DFT results

## AgCuIn (Cm, No. 8), +3% (001) biaxial strain
PBE+D3 results
calculated band gap: 0.00 eV

## CSi<sub>2</sub> (C2/m, No. 12)
r2SCAN results
calculated band gap: 0.00 eV

## CuILi<sub>2</sub>S<sub>3</sub>Te (Cm, No. 8), +2% (010) biaxial strain
PBEsol0 results
remark: doubtful: the step to a band edge, which was taken from another method's bands, may not hold here
calculated band gap: 2.62 eV

## AlIn2GaS6 (R3, no. 146)
PBEsol results
calculated band gap: 0.91 eV

## beta-quartz silica, P = 4 GPa
HSEsol results
calculated band gap: 7.46 eV
observed: SiO2 (amorphous, fused silica) at ambient pressure: band gap = 9.0 eV (298 K)

## Ba<sub>3</sub>HfO<sub>9</sub>Ti<sub>2</sub> (Cmmm, No. 65)
r2SCAN results
calculated band gap: 2.51 eV

## AlN<sub>3</sub>ScY (Imm2, No. 44), P = 12 GPa
LDA (VWN) results
calculated band gap: 0.33 eV

## GdKSeTe (R3m, No. 160), +2.25% (0001) biaxial strain
PBE results
calculated band gap: 0.85 eV

## PtS<sub>2</sub>Se<sub>2</sub>V (C2/m, No. 12)
optB88-vdW results
calculated band gap: 0.00 eV

## rock-salt RbCl (Fm-3m), at 1 GPa
PBEsol results
calculated band gap: 4.96 eV
observed: RbCl (rocksalt, Fm-3m) at ambient pressure: band gap = 8.2 eV (80 K, direct, Γ15(3/2)-Γ1 interband threshold, optical absorption)

## GaInN<sub>2</sub> (P-4m2, No. 115), +3.6% shear deformation between [110] and [001]
HSE06@PBE results
calculated band gap: 1.31 eV
observed: In0.5Ga0.5N (alloy, wurtzite, P63mc): band gap = 1.75 eV (film, 295 K, optical absorption)

## YAH (yttrium orthoaluminate)
HSE06@PBE results
calculated band gap: 5.40 eV

## AsLi<sub>2</sub>NbO<sub>6</sub> (R3, No. 146), uniaxially strained by +3% along [0001]
GLLB-SC results
calculated band gap: 5.34 eV

## h-scandium nitride
HSEsol results
calculated band gap: 1.40 eV
observed: ScN (Fm-3m): band gap = 0.9 eV

## AlCo<sub>2</sub>Ta (P4/mmm, No. 123)
AM05 results
calculated band gap: 0.00 eV

## zinc diselenite (ZnSe<sub>2</sub>O<sub>5</sub>) (Pbcn, No. 60)
PBEsol results
calculated band gap: 3.06 eV

## Mg<sub>2</sub>S<sub>3</sub>SeZn<sub>2</sub> (Amm2, No. 38)
HSE06@PBE results
calculated band gap: 3.10 eV

## KO<sub>3</sub>RbSn<sub>2</sub> (R-3m, No. 166), +0.5% (0001) biaxial strain
HSE06@PBE results
calculated band gap: 1.65 eV

## NiPtRu<sub>2</sub> (P3m1, No. 156)
WC results
calculated band gap: 0.00 eV

## Co<sub>6</sub>Ge<sub>6</sub>Nb (P6/mmm, No. 191), in the unit cell of NbRh<sub>6</sub>Ge<sub>6</sub>
LDA results
calculated band gap: 0.00 eV

## InO<sub>8</sub>Si<sub>2</sub>V (I-4m2, No. 119)
PBEsol0 results
calculated band gap: 3.11 eV

## potassium iodide (KI) (Fm-3m, No. 225), P = 1.5 GPa
PBEsol results
calculated band gap: 4.10 eV
observed: KI (rocksalt, Fm-3m) at ambient pressure: band gap = 6.0 eV

## GeO<sub>8</sub>Zr<sub>3</sub> (Amm2, No. 38)
HSE06 results
calculated band gap: 4.08 eV

## LiMnSnO4 (Pmc21), spins ferromagnetic
revTPSS results
calculated band gap: 0.41 eV